Simulation summary

With r2SCAN0, we obtain for triclinic La4Cu6MnS10 in P-1 a theoretical band gap of 3.44 eV.

With MS2, we obtain for AgTe in Pnma a theoretical band gap of 0.27 eV. In the lab, it shows a band gap of 0.73 eV (orthorhombic).

With HSEsol, we obtain for monoclinic WO3 in P21/c a theoretical band gap of 2.72 eV. Measurements on it find a band gap of 2.6 eV.

With PBEsol, we obtain for B1 cesium hydride a theoretical band gap of 2.06 eV. Measurements on CsH (Fm-3m) find a band gap of 4.4 eV (at zero pressure).

Calculations on olivine LMP with r2SCAN0 yield a theoretical band gap of 6.67 eV.

Calculations on SbO2 in Pna21 with HSE06 yield a theoretical band gap of 3.31 eV. Experiment gives SbO2 (Pna21) a band gap of 3.26 eV (powder, UV-vis absorption at room temperature).

With r2SCANh, we obtain for orthorhombic CrSb2 (chromium diantimonide) in Pnnm a theoretical band gap of 0.00 eV. As measured, it has a band gap of 0.16 eV (marcasite/loellingite type, 300 to 550 K, thermal gap, from slope Eg/2kT, resistivity vs temperature).

With G₀W₀@r2SCAN+U, we obtain for chalcopyrite manganese germanium diphosphide (structure relaxed at the r²SCAN level) a theoretical band gap of 1.95 eV.